K3CdB5O10 [P21/c] by r2SCAN meta-GGA => average volume per atom 13 Å³/atom; vs lab value: volume 13.75 Å³/atom (296 K, diffraction)
hollandite-type RbV₄O₈ by r2SCAN meta-GGA => average volume per atom 11 Å³/atom
Dy₂Ni₂Hg [#65] by r2SCAN meta-GGA => average volume per atom 20 Å³/atom
CsHf₂Sb₃O₁₂ [#167] by r2SCAN meta-GGA => average volume per atom 18 Å³/atom